Computed values

Within r2SCAN, cubic perovskite YAlO<sub>3</sub> (under 2.5 GPa) is found to have a calculated lowest direct bandgap of 4.048 eV. β-Y<sub>2</sub>Si<sub>2</sub>O<sub>7</sub> (No. 12) (biaxially strained by +0.75% in the (100) plane) was studied in PBEsol, where its calculated lowest direct bandgap equals 4.819 eV. Within HSE06, TiSiC2 (R3m) (on the lattice of ZrSiC2) is found to have a calculated lowest direct bandgap of 2.097 eV. Mg4Zn4S5Se3 (R3m) (-1% biaxial strain in the (0001) plane) was studied in PBEsol, where its calculated lowest direct bandgap equals 1.779 eV. ZnSe (No. 216) (same cell size and shape as ZnS) was studied in HSE06@PBE, where its calculated lowest direct bandgap equals 3.062 eV. Experimentally, unstrained ZnSe (cubic, F-43m) has a band gap of 2.67 eV (300 K). Within PBE, BaSc<sub>2</sub>HfO<sub>6</sub> (No. 155) is found to have a calculated lowest direct bandgap of 2.780 eV. Within PBE+D3(BJ), HgMgSeTe (No. 160) is found to have a calculated lowest direct bandgap of 0.258 eV. argutite (GeO<sub>2</sub>) was studied in LDA, where its calculated lowest direct bandgap equals 1.890 eV. In experiments on GeO2 (P42/mnm), the band gap is 4.68 eV (rutile, 10 K, optical absorption).